Computed values

Crystal	Symmetry	Case	Functional	Remark	Calculated smallest valence-to-conduction band gap at the same k-point [eV]	experimental value
InAl4P2As3	#160	(11-20)-oriented surface, 6.0 Å thick	PBEsol	-	0.355	-
Li2ZrN2 (lithium zirconium nitride)	#164	(10-11)-oriented surface, 7.5 Å thick	PBE	-	1.354	-
ε-InSe	P-6m2	sheet, 3 layers	LDA	-	0.709	InSe (P-6m2): optical gap 1.9 eV (film, 2 layers, 300 K, photoluminescence)
YScN2	#123	(110)-oriented surface, 14.2 Å thick	WC	doubtful: the gap is so narrow that the bands may be crossed or inverted	0.017	-